GaTe (R3m, #160) | HSE06@PBE | theoretical band gap: 0.49 eV; vs measured: GaTe (C2/m): band gap = 1.65 eV (room-temperature photoluminescence peak)
ZrPt3Se8 (P2/m, #10), at p = 6 GPa | GFN1-xTB (tight binding) | density of states within about 0.4 eV of the Fermi level: 0.488 states/eV per atom
InGaP2 (P-4m2, #115), at the lattice parameters of InAlP2 | r²SCAN | hole mass (harmonic mean over directions): 0.210 m_e
Sn2GeSi (Pmm2, #25), +1.5% isotropic strain within the (001) plane | GFN1-xTB (tight binding) | energy relative to the unstrained cell: 2.818 meV/atom | mean in-plane stress, positive in tension: 1.079 GPa
ε-CoSi | GGA-PBEsol | lattice constant a: 4.399 Å | density: 6.791 g/cm³ | mean distance to the nearest neighbour: 2.305 Å | shortest distance from Co to another atom: 2.305 Å; vs measured: a = 4.447 Å (FeSi type (B20), X-ray diffraction), density = 6.65 g/cm³ (cubic)
S (P3121, #152) | GGA-PBE | volume: 25.7 Å³/atom; vs measured: S (Fddd): volume = 25.76 Å³/atom (298 K, diffraction)
GeSi11 (C2, #5), shear strain of +1.5% between the [100] and [010] directions | DFT-LDA | hole mass (harmonic mean over directions): 0.217 m_e | energy relative to the unstrained cell: 1.055 meV/atom | shear stress: 1.125 GPa
Al3InP4 (Amm2, #38), ε = +2.25% along [100], all other strain components zero | GGA-PBE | energy relative to the unstrained cell: 4.687 meV/atom | uniaxial stress, positive in tension: 3.002 GPa
Pb3TeO6 (Cmcm, #63) | HSE06@PBE | theoretical band gap: 2.16 eV
K2TaNbO6 (C2, #5) | MACE-MPA-0 (machine-learned potential) | volume: 16.6 Å³/atom
Fe4Co3Ni (P4/mmm, #123) | GGA-PBEsol | net moment: 2.13 μB/atom
Li3Ru3PdO8 (R-3m), on the lattice of Li3Fe3PdO8 | r²SCAN (remark: doubtful: two programs disagree under PBEsol) | density of states within about 0.4 eV of the Fermi level: 0.282 states/eV per atom
TaWMo2Si8 (I-4m2, #119), +1% isotropic strain within the (001) plane | CHGNet 0.3.0 (machine-learned potential) | volume: 14.0 Å³/atom
Fe2CoNiB4 (Pm, #6), -1% isotropic strain within the (001) plane | vdW-DF | theoretical band gap: 0.00 eV
Ru3Pt (Pm-3m) | DFT-LDA | volume: 13.4 Å³/atom
rock-salt TaC (Fm-3m, #225) | GGA-PBEsol (remark: without LO-TO splitting) | top optical phonon: 565 cm-1